Within PBEsol, Sc2Ba3S6 (#139) is found to have a ΔH_f of -2.1 eV atom⁻¹. Within mBJ, GaLiSTe (#9) (remark: doubtful) is found to have a hole effective mass (harmonic mean over directions) of 0.992 m0. Within WC, TlKS5 (#8) is found to have a theoretical E_g^dir of 1.562 eV. In3Te4 (#166) (+0.75% uniaxial strain along [1-100]) was studied in rev-vdW-DF2, where its density of electronic states g(E) within roughly 0.2 eV on either side of the Fermi level equals 0.225 states/eV per atom. ordered MgHf0.5Ti0.5N2 (#10) was studied in PBEsol, where its Debye temperature Θ_D from the average sound velocity equals 719.1 K. Within PBEsol+DMFT, cubic MoBaO3 is found to have a largest screened d-shell local moment in the paramagnetic phase of 0.573 μ_B, a highest instantaneous on-site magnetic moment of the d electrons of 1.802 μ_B and a quasiparticle mass renormalisation of 1.592. Within mBEEF, CuAlS2 (P63/mmc) is found to have a ΔH_f of -0.8 eV atom⁻¹. NiSi2 (#225) (+4.5% shear strain between [110] and [001]) was studied in PBEsol+DMFT, where its largest screened d-shell local moment in the paramagnetic phase equals 0.016 μ_B, its highest instantaneous on-site magnetic moment of the d electrons equals 0.974 μ_B and its quasiparticle mass renormalisation equals 1.062. PbHf4Ge (#97) was studied in HSE06, where its theoretical electronic band gap equals 0.0 eV. Within rev-vdW-DF2, MgMoN2 (P63/mmc) (+4.5% biaxial strain in the (10-10) plane) is found to have an energy difference ΔE with respect to the unstrained lattice of 62.06 meV/atom and a mean biaxial stress (tension positive) of 21.12 GPa. MgZrCo (Cmcm) (at 6 GPa) was studied in r2SCAN, where its maximum distance from Mg to its first-shell neighbors equals 2.542 Å and its volume change equals -6.658 %. Within MVS, Ga2CuAsSeS (#20) is found to have a m_e* of 0.17 m0. ordered Sn0.25Si0.25Ge0.5 (#6) (+2% uniaxial strain along [010]) was studied in PBEsol, where its density of electronic states g(E) within roughly 0.2 eV on either side of the Fermi level equals 0.050 states/eV per atom, its energy difference ΔE with respect to the unstrained lattice equals 2.851 meV/atom and its uniaxial stress (tension positive) equals 1.852 GPa. ordered Cs2S0.5Se0.5 (#123) was studied in PBEsol, where its Hill-averaged shear modulus G_H equals 5.96 GPa, its E_VRH equals 15.77 GPa, its C11 equals 22.23 GPa, its C12 equals 12.48 GPa and its C13 equals 9.44 GPa. Within LDA, CaC2-III (C2/m) is found to have a V/N of 15 A^3/atom. As measured, CaC2 (P-1) has a volume of 16.32 Å³/atom (diffraction). Within CHGNet 0.3.0 (machine-learned potential), Ti6O (#162) (-1% uniaxial strain along [11-20]) is found to have a V/N of 15 A^3/atom. When unstrained Ti6O (P-31m) is measured, the volume is 15.43 Å³/atom (diffraction).